Task: estimate the mBJ result for CuAu-ordered GaAs0.5Sb0.5 (on the lattice of Al2AsSb).
Answer: calculated Eg^dir 0.667 eV
Measurements on unstrained GaAs0.5Sb0.5 (alloy, F-43m) find a band gap of 0.81 eV.

Q: What does GW (G0W0 from PBEsol) give for ε-iron monosilicide (P213) (+1.6% biaxial strain in the (001) plane, other dimensions held)?
A: The calculated Eg^dir is 0.237 eV.
When unstrained FeSi (cubic FeSi (B20), P213) is measured, the smallest direct gap is 0.07 eV (single crystal, 7 K, spectroscopic ellipsometry).

Q: What does PBE give for 3R-copper indium oxide (+2.25% biaxial strain in the (11-20) plane)?
A: The calculated Eg^dir is 0.577 eV.

Q: What does r²SCAN give for Cd3ZnSe4 (P-43m) (on the lattice of Cd3ZnS4)?
A: The calculated Eg^dir is 1.461 eV.

Q: What does HSE06 give for trigonal ordered MoS1.75Se0.25 (P3m1)?
A: The calculated Eg^dir is 1.828 eV.

Q: What does LDA give for tetragonal tungsten(VI) oxide (P4/ncc)?
A: The calculated Eg^dir is 0.728 eV.
Experiment gives WO3 (P21/c) a smallest direct gap of 3.5 eV (direct optical gap, photoelectrochemical).

Task: estimate the HSE06@PBE result for tetragonal ReS4Tl (I41/amd) (at 1 GPa).
Answer: calculated Eg^dir 1.714 eV

Task: estimate the PBEsol result for 6H-SiC (P63mc) (-1.2% biaxial strain in the (11-20) plane).
Answer: calculated Eg^dir 3.008 eV
Measurements on unstrained SiC (cubic, F-43m) find a smallest direct gap of 6.0 eV (300 K).